At the SevenNet-l3i5 (machine-learned potential) level, La2AlTe (R-3m) (remark: doubtful: it relaxed to a cell whose proportions differ from the given one's by over 8%) shows a min. optical phonon freq. at Γ (imag. as negative) of 81.17 cm⁻¹.
According to WC, Sc2FeCo3 (R-3m) ((0001)-plane biaxial strain: +1.6%) has a net magnetic moment μ of 0.62 μ_B/atom.
At the HSEsol level, Pb2SeTe (P4/mmm) shows a calculated band-gap energy of 0.45 eV. In the lab, PbSe0.5Te0.5 (alloy, Fm-3m) shows a band gap of 0.3 eV (300 K, optical gap).
At the HSE06+D3 level, CAuClSe (Cmcm) (-1.5% biaxial strain in the (010) plane) shows a mean atomic volume of 28.8 Å3/atom.